Computed values

| formula | space group | system | method | remark | result | experimental value |
|---|---|---|---|---|---|---|
| CsMgAuSe2 | Cmme | in the CsMgAuTe2 lattice | PBEsol | without LO-TO splitting | highest Γ-point phonon frequency 302 1/cm | - |
| MgCdSTe | P3m1 | +1% axial strain in the [0001] direction | PBEsol+D3(BJ) | - | total energy per atom referenced to zero strain 0.461 meV per atom; applied uniaxial stress (σ > 0 for tension) 0.565 GPa | - |
| Mg4Al | Immm | - | LDA | - | density of states N(E) averaged over approximately EF ± 0.2 eV 0.395 states/eV per atom | - |
| Ga4Se3S5 | P1 | (001) plane strained biaxially by +2.4% | PBEsol | - | cell volume per atom 23 Å^3/atom | - |
| CdZnSn2Sb4 | I-4 | at a pressure of 4.5 GPa | PBEsol | - | lowest Γ-point phonon frequency excluding acoustic modes (imaginary reported as negative) 18.06 1/cm | - |
| LaYPt2 | Amm2 | -0.8% biaxial strain in the (001) plane | r²SCAN+SOC | - | calculated band gap 0.0 eV | - |
| elpasolite Cs2KCuF6 | - | (111) plane strained biaxially by -1.6% | PBEsol | - | highest spin moment of any atom 1.122 μB; total energy per atom referenced to zero strain 1.700 meV per atom; average of the two in-plane principal stresses (tension taken as positive) -0.970 GPa | - |
| gallium(III) nitride (GaN) | - | -1.2% axial strain in the [1-100] direction | r2SCAN | - | strain averaged over the two transverse directions 0.302 % | - |
| InBiTa2O8 | P-1 | +1.6% biaxial strain in the (001) plane | PBEsol | - | lowest Γ-point phonon frequency excluding acoustic modes (imaginary reported as negative) 51.63 1/cm | - |
| CsRbTe | P42/mmc | - | r2SCAN | - | formation energy from the elements -1.2 eV atom⁻¹ | - |
| Li3Sb | Pm-3n | - | LDA | - | cell volume per atom 17 Å^3/atom | Li3Sb (Fm-3m): volume = 17.75 Å³/atom (diffraction) |
| GaAl2BAs4 | R3m | - | PBEsol+D3(BJ) | - | formation energy from the elements -0.1 eV atom⁻¹ | - |
| YCuOS | P4/nmm | at a pressure of 5 GPa | r2SCAN | - | cell volume per atom 14 Å^3/atom | - |
| InAlS3 | Cmc21 | - | HSE06+D3(BJ) | - | calculated minimum vertical band gap 3.208 eV; directional harmonic mean hole mass ⟨1/mh*⟩⁻¹ 0.769 m_e; G_VRH 21.01 GPa; Hill Young's modulus EH 54.83 GPa; polycrystalline Poisson's ratio ν (Hill average) 0.305 | - |
| CuZn3Te4 | P-43m | - | HSE06 | - | calculated band gap 0.0 eV | - |
| L11 PtCu | R-3m | at 9 GPa | HSE06 | - | calculated band gap 0.0 eV | - |